- hexagonal ordered Ge1.5Si1.5N4 (No. 174), (0001)-plane biaxial strain: +3%: DFT (PBEsol) me* 0.34 m_e
- theta-tantalum nitride, uniaxial [1-100] strain of +2.4%: MACE-MPA-0 (machine-learned potential) (remark: without LO-TO splitting) maximum zone-center phonon frequency (no LO-TO splitting) 430 cm⁻¹
- tetragonal Cd3S2Se (No. 139): DFT-LDA (remark: doubtful) DOS near EF (about ±0.2 eV) 0.133 states/eV per atom
- trigonal ordered Cd0.5Zn0.5S (No. 156), uniaxial [11-20] strain of +2%: Stillinger-Weber (force field) strain energy per atom 3.003 meV/atom, uniaxial stress (tension positive) 2.165 GPa
- monoclinic Pb3Ge7C2 (No. 8): rSCAN DOS near EF (about ±0.4 eV) 0.317 states/eV per atom
- monoclinic HfTi2Nb3N6 (No. 12): SevenNet-0 (machine-learned potential) Hill-averaged shear modulus GH 89.94 GPa, Hill-averaged Young's modulus 242.6 GPa
- monoclinic ordered WSe1.75Te0.25 (No. 6), (001)-plane biaxial strain: -0.8%: PBE+D3(BJ) calculated Eg^dir 0.951 eV
- orthorhombic Fe3NiB4 (No. 44), (010)-plane biaxial strain: -1.2%: DFT (PBEsol) magnetization M 0.41 Bohr magnetons per atom
- Ta2O5 (Pmm2), +1.6% uniaxial strain along [010]: PET-OMat-S+D3(BJ) (machine-learned potential) atomic volume 12.7 Å³ per atom; vs observed: unstrained Ta2O5 (Pmmm): volume 12.73 Å³/atom (diffraction)
- Mg2ZnO3 (P-3m1): r2SCAN meta-GGA unit-cell parameter a 3.471 Å, c 12.76 Å, mass per unit volume 4.043 g/cc, average nearest-neighbor distance ⟨dNN⟩ 2.004 Å
- RbMn3F12 (I4/m): r2SCAN meta-GGA magnetization M 0.62 Bohr magnetons per atom
- hexagonal LaMn3Si2 (No. 191), magnetic ordering: ferromagnetic: DFT (PBEsol) atomic volume 15.1 Å³ per atom
- gallium arsenide, lattice parameters set to GaP values: PBEsol+SOC (remark: doubtful) me* 0.06 m_e; vs observed: unstrained GaAs (F-43m): electron mass 0.067 m_e (bulk)
- monoclinic ZrPtSe4 (No. 10): PBE+D3(BJ) atomic volume 22.2 Å³ per atom
- tetragonal Ca2BiVO6 (No. 87): DFT (PBE) hole effective mass (harmonic mean over directions) 0.317 m_e
- zinc-blende Si0.5Sn0.5: optB88-vdW aggregate compressional wave velocity VP 4.859 km/s, transverse acoustic velocity vT in polycrystalline form 2.949 km/s, θD^el 318.3 K
- tetragonal Ni2MnIn (No. 131): SevenNet-0 (machine-learned potential) formation energy -0.07 eV per atom; vs observed: Ni2MnIn (Fm-3m): formation enthalpy -0.2539 eV/atom (298 K, direct reaction calorimetry)
- orthorhombic FeCoNi2B4 (No. 25), 40% unlike-species pairs, Pmm2 ordering: DFT (PBE) magnetization M 0.16 Bohr magnetons per atom
- tetragonal FeCoNi2Si8 (No. 99): optB88-vdW calculated electronic band gap 0.00 eV
- fluorite-type PtSn2 (Fm-3m): rev-vdW-DF2 DOS near EF (about ±0.2 eV) 0.379 states/eV per atom, mean Fermi speed 8.697 10⁵ m/s
- orthorhombic Ru5Pt3Ag2 (No. 65), uniaxial [100] strain of +3%: DFT (PBE) magnetization M 0.14 Bohr magnetons per atom
- HfSSe, sheet: DFT (PBEsol) ionization potential 5.70 eV
- rhombohedral ordered HgS0.5Te0.5 (No. 160): RPBE atomic volume 32.9 Å³ per atom
- trigonal ordered Mg0.5Zn0.5Se (No. 156): DFT (PBE) lowest zone-center optical phonon frequency (negative if imaginary) 49.16 cm⁻¹
- cubic ordered Si0.125Ge0.875 (No. 215): DFT (PBE) (remark: doubtful: the gap is so narrow that the bands may be crossed or inverted) calculated Eg^dir 0.015 eV
- orthorhombic ordered Mg0.25Cd0.5Zn0.25S (No. 47), at 3 GPa: PET-OMat-S (machine-learned potential) atomic volume 18.5 Å³ per atom
- cubic WNbMo2 (No. 225): MACE-MPA-0 (machine-learned potential) Hill-averaged shear modulus GH 122.5 GPa, Hill-averaged Young's modulus 325.6 GPa, c11 570.5 GPa, c12 190.7 GPa, c44 90.65 GPa, ν (Hill average) 0.329
- tetragonal PtPdNi2 (No. 139): DFT (PBE) calculated electronic band gap 0.00 eV
- monoclinic Mo2NbCN2 (No. 6), (001)-plane biaxial strain: -1.2%: DFT (PBEsol) d_max from N to its first coordination shell 2.149 Å, perpendicular strain ε⊥ along the (001) normal 1.390 %
- orthorhombic ordered Hf0.25Zr0.5Ti0.25O2 (No. 21), uniaxial [100] strain of -3%: r2SCAN meta-GGA strain energy per atom 5.137 meV/atom, uniaxial stress (tension positive) -3.886 GPa
- monoclinic Sc5InN6 (No. 10), uniaxial [010] strain of -1%: DFT (PBE) calculated Eg^dir 0.522 eV
- tetragonal ordered In0.5Ga0.5Bi (No. 115): DFT (PBEsol) atomic volume 27.4 Å³ per atom